compound  symmetry  system  lab value  functional  calculated band gap [eV]
1T-zirconium(IV) telluride  -  -  -  hybrid DFT (HSE06)  0.0
sodium tetrahydridogallate  #63  -  -  hybrid DFT (HSE06)  5.8
Ra2AcSbO6  #12  -  -  hybrid DFT (HSE06)  5.1
Y2NbSiN5  #129  -  -  hybrid DFT (HSE06)  1.1
Sr2CrZn2As2O2  #139  -  -  DFT (r2SCAN)  0.7
chalcopyrite BeSiAs2  #122  -  -  r2SCAN+rVV10  1.3
C3NCl  P21/m  -  -  r2SCAN+D4  4.0
La2Ru2Br  #38  nonmagnetic calculation  -  r2SCAN+rVV10  0.0
nickel(III) fluoride  #15  -  -  r2SCAN+U  0.1
UON  F-43m  -  -  DFT (r2SCAN)  0.0
Lu2AgAuTe4  P21  -  -  r2SCAN+rVV10  1.2
Mg(ClO4)2·4H2O  #12  -  -  DD-RSH-CAM  11.3
Ba2Cr2N5  #166  -  -  DFT (r2SCAN)  0.0
KNaSe  #62  -  -  hybrid DFT (HSE06)  3.0
NiCoO2  #123  -  -  hybrid DFT (HSE06)  3.7
NiScF6  #148  -  -  r2SCAN+U  1.8
LiEuBi  Pnma  -  -  hybrid DFT (HSE06)  0.3
Cs3(OH)3·2H2O  Amm2  -  -  r2SCAN+rVV10  4.7
Tl6SnI10  #163  -  -  DFT (r2SCAN)  1.1
Ba4CaCdBi4  #23  -  -  DD-RSH-CAM with spin-orbit coupling  0.7
NaCl-type lutetium monotelluride  -  nonmagnetic calculation  -  DFT (r2SCAN)  0.0
zinc-blende scandium monophosphide  -  -  ScP (Fm-3m): band gap = 1.1 eV  hybrid DFT (HSE06)  2.4
Ba2BeB6O12  I-42m  -  -  DFT (r2SCAN)  3.6
Ag2BaGeS4  #121  -  band gap = 2.02 eV (tetragonal)  hybrid DFT (HSE06)  1.7
SrZn2P2  P-3m1  -  band gap = 1.7 eV (powder, diffuse reflectance)  DFT (r2SCAN)  1.1
K2MoCl4  P4/mmm  -  -  HSEsol  3.1
BiAlO3  Cm  -  -  hybrid DFT (HSE06)  3.2
Ca3InAs3  #62  start: r²SCAN  -  GW (G₀W₀@r2SCAN)  1.6
LiAlS2  P41212  -  -  DFT (r2SCAN)  4.3
Cd2HfTiO6  #146  -  -  an optimally tuned hybrid with spin-orbit coupling  4.4
CuBS2  I-42d  -  band gap = 3.61 eV (powder, UV-Vis diffuse reflectance)  an optimally tuned hybrid with spin-orbit coupling  2.9
CsPbBiF6  #12  -  -  hybrid DFT (HSE06)  5.1